Within GGA-PBEsol, orthorhombic W2AuPd3 (Pmm2) (+0.8% uniaxial strain along [001]) is found to have a lowest Γ-point phonon frequency excluding acoustic modes (imaginary reported as negative) of 72.57 1/cm.

Within HSE06 hybrid DFT, monoclinic Au2AgZn (C2/m) is found to have a lowest Γ-point phonon frequency excluding acoustic modes (imaginary reported as negative) of 66.76 1/cm.

delafossite CuGaO2 (R-3m) (+0.8% uniaxial strain along [0001]) was studied in mTASK, where its calculated E_g^dir equals 2.539 eV. When unstrained CuGaO2 (Pna21) is measured, the band gap is 1.47 eV (powder, diffuse reflectance absorption edge).

Within GGA-PBEsol, Ta2Ag (P4/nmm) is found to have a ΔH_f of 0.12 eV atom⁻¹.

Within rSCAN, HfNbC2 (R-3m) (+2% biaxial strain in the (11-20) plane) (remark: doubtful: the average over energy may be far from the value at the Fermi level itself, and can even change the other way) is found to have a density of states within about 0.2 eV of the Fermi energy of 0.323 states/eV per atom.

orthorhombic ZrNbCN (Pmma) was studied in PET-OMat-S (machine-learned potential), where its G_VRH equals 132.4 GPa, its Hill-averaged Young's modulus equals 336.2 GPa, its Poisson's ratio (Hill) equals 0.269, its isotropic aggregate V_P equals 7.530 km s⁻¹, its transverse sound velocity v_t of the polycrystalline aggregate equals 4.232 km s⁻¹ and its Θ_D (elastic) equals 615.8 K.

AgCuSc2Se4 (I-42m) (+1.5% uniaxial strain along [001]) was studied in r2SCAN meta-GGA, where its static relative permittivity equals 9.9.

tetragonal ordered Mg0.5Hg0.5SnAs2 (I-4) was studied in r2SCAN meta-GGA, where its atomic volume equals 28.0 A^3/atom.

Within r2SCAN meta-GGA, trigonal CdHg5S4Te2 (P3m1) (+1% uniaxial strain along [11-20]) is found to have a strain energy E_s of 0.279 meV atom⁻¹ and a uniaxial stress σ (positive in tension) of 0.351 GPa.

orthorhombic Ru2CuAl3 (Cmmm) (at 2.5 GPa) was studied in HSE06 hybrid DFT, where its atomic volume equals 12.9 A^3/atom.

rhombohedral YScO3 (R32) was studied in HSE06+BSE, where its binding energy of the lowest Q = 0 exciton equals 0.855 eV, its first bright exciton energy E_X equals 5.406 eV and its index of refraction n at a wavelength of 589 nm accounting for electron-hole attraction equals 2.104.

trigonal AlSiCN (P3m1) was studied in HSE06 hybrid DFT, where its calculated band gap E_g equals 4.44 eV.

Within r2SCAN+D3(BJ), K3RbBeAs2 (R3m) is found to have a static relative permittivity of 7.6.

Within GGA-PBEsol, zeta′-Au5Sn (at 15 GPa) is found to have a density of states within about 0.2 eV of the Fermi energy of 0.246 states/eV per atom.

Sr4La2AlInO2 (I4/mmm) was studied in HSE06 hybrid DFT, where its atomic volume equals 27.0 A^3/atom.

Within MACE-MPA-0 (machine-learned potential), ScAuTe2 (R3m) is found to have a bulk elastic modulus of 50 GPa.

Within LDA (VWN), cubic HfTi3CN3 (Pm-3m) is found to have a calculated band gap E_g of 0.00 eV.

Within optB86b-vdW, tetragonal Ca3AuSn2 (P4/mmm) is found to have a density of states within about 0.2 eV of the Fermi energy of 0.476 states/eV per atom.

Within GGA-PBEsol, tetragonal MgCu4P2 (P4_2/mnm) is found to have an atomic volume of 13.3 A^3/atom.

orthorhombic CoIrGe2 (Pmn2_1) (+2% uniaxial strain along [010]) was studied in PET-MAD-S 1.6 (machine-learned potential) (remark: without LO-TO splitting), where its highest optical phonon frequency at Γ equals 286 1/cm.

Within PET-OMat-S (machine-learned potential), cubic RbLiHgTe (F-43m) is found to have an atomic volume of 33.0 A^3/atom.

Hg3ZnS2Te2 (Pmm2) (+1.2% biaxial strain in the (001) plane) was studied in Stillinger-Weber (force field), where its strain energy E_s equals 1.325 meV atom⁻¹ and its mean in-plane stress σ_∥ (positive = tensile) equals 0.634 GPa.

Within GGA-PBEsol, ferroelectric LiTaO3 (R3c) (+3% biaxial strain in the (0001) plane) is found to have a lowest Γ-point phonon frequency excluding acoustic modes (imaginary reported as negative) of 127.2 1/cm.

Within mBJ, GaTaO4 (Cmmm) is found to have a calculated band gap E_g of 3.57 eV. In experiments on GaTaO4 (P2/c), the band gap is 4.61 eV (powder, diffuse reflectance).

orthorhombic TiV3C4 (Pmm2) was studied in PET-MAD-S 1.6 (machine-learned potential), where its Θ_D (elastic) equals 628.2 K.

Within GW (G0W0 from r2SCAN), orthorhombic Sr2TaNO3 (Cmcm) is found to have a calculated E_g^dir of 2.107 eV.

BaPt2As (I-42d) (-2% uniaxial strain along [110]) was studied in HSE06 hybrid DFT, where its strain energy E_s equals 1.012 meV atom⁻¹ and its uniaxial stress σ (positive in tension) equals -0.606 GPa.

trigonal Zr2TiSe3Te3 (P3m1) was studied in rVV10, where its bulk elastic modulus equals 32 GPa.

rhombohedral ZnPb3S3Se (R3m) (on the lattice of SnPb3S3Se) was studied in GGA-PBEsol (remark: doubtful: a control may not isolate what it is meant to, or may not be quite as described), where its calculated E_g^dir equals 0.718 eV.

Zr6CdAg (Pm-3) was studied in MS1, where its density of states within about 0.2 eV of the Fermi energy equals 1.094 states/eV per atom.

Within GGA-PBEsol, tetragonal CaCdSn2P4 (I-4) is found to have an atomic volume of 26.8 A^3/atom.

Within r2SCAN meta-GGA, rhombohedral Sc2GeC (R3m) (remark: without LO-TO splitting) is found to have a highest optical phonon frequency at Γ of 556 1/cm.